Ra2WO5 in Pnma / DFT (r2SCAN) / formation energy per atom -2.86 eV per atom
tetragonal thorium nickel silicide ThNi2Si2 in I4/mmm / DFT (PBE) / mass per unit volume 8.43 g/cm^3 / ΔE vs. competing phases 12 meV per atom / atomization energy per atom 5.84 eV per atom / density of states at the Fermi level 0.55 per eV per atom; vs observed: density 8.49 g/cm³ (ThCr2Si2 type, X-ray density, X-ray diffraction)
orthorhombic cobalt monoboride in Pnma / DFT (r2SCAN) / mass per unit volume 7.67 g/cm^3 / ΔE vs. competing phases -134 meV per atom / atomization energy per atom 5.75 eV per atom / density of states at the Fermi level 0.11 per eV per atom; vs observed: density 7.25 g/cm³ (single crystal, 291 K, specific gravity)
ThZnAsN in P4/nmm / HSE06+D3 / net spin moment 0.00 Bohr magnetons per atom
orthorhombic LiCrGeO4 in Pmc2_1 / r2SCAN+U / formation energy per atom -2.19 eV per atom
monoclinic CsAg(NO3)2 in C2/m / DFT (r2SCAN) / self-trapped hole (STH) level above Ev 2.65 eV / hole self-trapping energy 1.24 eV
rhombohedral thallium aluminum fluoride TlAlF6 in R-3 / r2SCAN+rVV10 / mass per unit volume 5.85 g/cm^3 / ΔE vs. competing phases 36 meV per atom / atomization energy per atom 4.38 eV per atom
LiSc2CCl2 in P-3m1, face: (0 0 1) / PET-OMat, on slabs that it relaxed and DFT didn't / average surface energy of the equilibrium crystal shape from slabs relaxed only with a machine-learning potential 0.39 J m⁻² / area fraction of the dominant facet family in the Wulff shape (slabs relaxed by MLIP only) 53 % / equilibrium morphology flatness (slabs optimized with a machine-learning force field alone) 2.84 / elongation ratio of the Wulff construction (ML-potential-relaxed slabs, no DFT relaxation) 1 / Wulff shape sphericity from slabs relaxed only with a machine-learned potential 0.72 / {001} area fraction of the Wulff shape (slabs relaxed by MLIP only) 53 %
monoclinic strontium phosphinate in C2/c / PBEsol ΔSCF, scaled to measurement / first 4f-to-5d absorption energy E_abs of Ce(III) 3.76 eV / Eem(Ce³⁺, 5d → 4f) 3.48 eV
TlPb2Se6 in I4/mcm / r2SCAN+rVV10 / volume 27.4 Å³ per atom
Hg2Mo2O7 in P2/c / DFT (r2SCAN) / computed bandgap 2.52 eV
tetragonal ThGeTe in I4/mmm / DFT (PBEsol) / mass per unit volume 9.11 g/cm^3 / density of states at the Fermi level 0.20 per eV per atom; vs observed: ThGeTe (tetragonal): density 8.97 g/cm³ (powder, X-ray density)